Ga4NP2As in No. 115, S substitutional on As (S_As), 1 in 4 / HSE / calculated largest gap near EF 0.834 eV / calculated HOMO-LUMO gap 0.000 eV
bismuth tin oxide Bi12SnO20 in No. 197 / mBJ / calculated largest gap near EF 3.399 eV / calculated HOMO-LUMO gap 3.399 eV; vs lab value: band gap 2.86 eV (powder, 295 K, diffuse reflectance)
strontium tin oxide SrSnO3 in No. 74 / HSE / calculated largest gap near EF 3.423 eV / calculated HOMO-LUMO gap 3.423 eV; vs lab value: SrSnO3 (Pnma): band gap 4.16 eV
chalcopyrite AgAlSe2 in I-42d / GGA-PBEsol / calculated largest gap near EF 1.075 eV / calculated HOMO-LUMO gap 1.075 eV; vs lab value: band gap 2.55 eV
Sr2AlO3H in I4mm, Ga substituting for Al, 1 in 9 / DD-RSH-CAM / calculated largest gap near EF 6.936 eV / calculated HOMO-LUMO gap 6.936 eV
lutetium oxide LuO2 in No. 12, P substitutional on O (P_O) (next to 1 O), 1 in 16 / GGA-PBEsol / calculated largest gap near EF 1.821 eV / calculated HOMO-LUMO gap 0.059 eV
indium gallium aluminum nitride In2Ga2Al3N7 in No. 160, neutral Al vacancy (V_Al) (site 1 of 3), 42-atom cell / HSE / calculated largest gap near EF 0.335 eV / calculated HOMO-LUMO gap 0.335 eV / net μ_spin per cell 3 μB / maximum site-projected spin moment 0.600 μB
ilmenite-type MgTiO3, Zn substitutional on Ti (Zn_Ti), 1 in 8 / HSE / calculated largest gap near EF 3.569 eV / calculated HOMO-LUMO gap 1.409 eV / net μ_spin per cell 2 μB / maximum site-projected spin moment 0.390 μB; vs lab value: undoped MgTiO3 (geikielite, R-3): band gap 3.7 eV
ordered Mg0.25Cd0.5Zn0.25S in No. 160 / HSE / calculated largest gap near EF 2.571 eV / calculated HOMO-LUMO gap 2.571 eV
Sr4GeTeI2 in No. 10, P substitutional on Ge (P_Ge), 1 in 4 / HSE / calculated largest gap near EF 0.679 eV / calculated HOMO-LUMO gap 0.000 eV
CuBC4N4 in No. 215, F substitutional on B (F_B), 1 in 4 / HSE (remark: doubtful: the cell isn't fully relaxed) / calculated largest gap near EF 2.720 eV / calculated HOMO-LUMO gap 2.720 eV
zinc-blende ZnTe, vanadium substitutional on Zn, 12.5% V / revM06 (remark: doubtful) / calculated largest gap near EF 2.348 eV / calculated HOMO-LUMO gap 2.348 eV; vs lab value: undoped ZnTe (F-43m): band gap 2.26 eV (bulk)